## Ru<sub>3</sub>Mo in P6<sub>3</sub>/mmc, +3% biaxial strain in the (0001) plane
PBE results
DOS near E<sub>F</sub> (about ±0.2 eV): 1.030 states/eV per atom
ΔE vs. the undeformed cell: 41.71 meV/atom
mean in-plane stress (negative in compression): 14.15 GPa

## α-FeBiO<sub>3</sub>
PBE results
remark: not the ground state
DOS near E<sub>F</sub> (about ±0.2 eV): 0.603 states/eV per atom
spin polarization near the Fermi level: -56.83 %
largest local spin magnetic moment μ<sub>spin</sub>: 3.358 μB
observed: ordered moment = 4.11 μB (rhombohedrally distorted perovskite, single crystal, for Fe)

## SrTl in Pm-3m
WC results
DOS near E<sub>F</sub> (about ±0.2 eV): 0.610 states/eV per atom
average band velocity magnitude at E<sub>F</sub>: 7.551 10⁵ m/s

## TaGe in F-43m
revPBE results
DOS near E<sub>F</sub> (about ±0.2 eV): 0.857 states/eV per atom
average band velocity magnitude at E<sub>F</sub>: 3.615 10⁵ m/s

## Ti2HfCN2 in I4/mmm
LDA results
DOS near E<sub>F</sub> (about ±0.2 eV): 0.381 states/eV per atom

## InGa2As2Sb in P3m1
PBE+D3 results
remark: doubtful
DOS near E<sub>F</sub> (about ±0.2 eV): 0.025 states/eV per atom

## cubic Laves phase Co<sub>2</sub>Ti
PBEsol results
DOS near E<sub>F</sub> (about ±0.2 eV): 1.377 states/eV per atom

## AuSbSSe in Amm2, at 0.5 GPa
PBE results
DOS near E<sub>F</sub> (about ±0.2 eV): 0.237 states/eV per atom
average band velocity magnitude at E<sub>F</sub>: 8.139 10⁵ m/s

## ReTiSe<sub>4</sub> in P-6m2
r2SCAN results
DOS near E<sub>F</sub> (about ±0.2 eV): 0.466 states/eV per atom
spin polarization near the Fermi level: 65.64 %
largest local spin magnetic moment μ<sub>spin</sub>: 0.683 μB

## Zn<sub>2</sub>LaBaGe<sub>2</sub> in P-6m2
PBE results
DOS near E<sub>F</sub> (about ±0.2 eV): 0.439 states/eV per atom

## ScTi3C4 in Cmmm
TPSS results
DOS near E<sub>F</sub> (about ±0.2 eV): 0.270 states/eV per atom

## NiCo<sub>4</sub>Fe in P3m1, -0.5% biaxial strain in the (0001) plane
PBEsol results
DOS near E<sub>F</sub> (about ±0.2 eV): 0.924 states/eV per atom
spin polarization near the Fermi level: -52.22 %
largest local spin magnetic moment μ<sub>spin</sub>: 2.218 μB
ΔE vs. the undeformed cell: 1.025 meV/atom
mean in-plane stress (negative in compression): -2.494 GPa